Calculated properties

[DFT (r2SCAN)] LiCaLaH6 (P3, #143): bulk modulus B = 32 GPa
[r2SCAN+U] Ba3CrO6 (Cmc2_1, #36): bulk modulus B = 37 GPa
[DFT (r2SCAN)] zinc fluorozirconate (Fm-3m, #225): bulk modulus B = 90 GPa
[r2SCAN+U+rVV10] NiV2O6 (P-1): bulk modulus B = 114 GPa
[r2SCAN+U] SrCu3Hf4O12 (Im-3, #204): bulk modulus B = 209 GPa
[r2SCAN+U] MgV3O7 (Pnma, #62): bulk modulus B = 80 GPa
[DFT (r2SCAN)] ordered W0.5Mo0.5 (Fd-3m, #227): bulk modulus B = 298 GPa
[r2SCAN+rVV10] Ba3Sc4O9 (R-3m, #166): bulk modulus B = 135 GPa
[r2SCAN+U+rVV10] AgCoPO4 (Pnma, #62): bulk modulus B = 122 GPa
[DFT (r2SCAN)] spinel Cu2GeO4: bulk modulus B = 108 GPa
[DFT (PBEsol)] Ni7GaAs2 (I4/mmm, #139): bulk modulus B = 187 GPa
[DFT (r2SCAN)] ordered Mg0.5Hg0.5O (R-3m, #166): bulk modulus B = 107 GPa
[DFT (r2SCAN)] LiAgI2 (P3m1, #156): bulk modulus B = 21 GPa
[DFT (r2SCAN)] sodium monosilicide (C2/c, #15): bulk modulus B = 21 GPa [experimental value: bulk modulus = 24 GPa (powder, Murnaghan equation of state)]
[DFT (r2SCAN)] Al7BN8 (Cm, #8): bulk modulus B = 221 GPa
[DFT (r2SCAN)] CsCu3O2 (P-3m1, #164): bulk modulus B = 21 GPa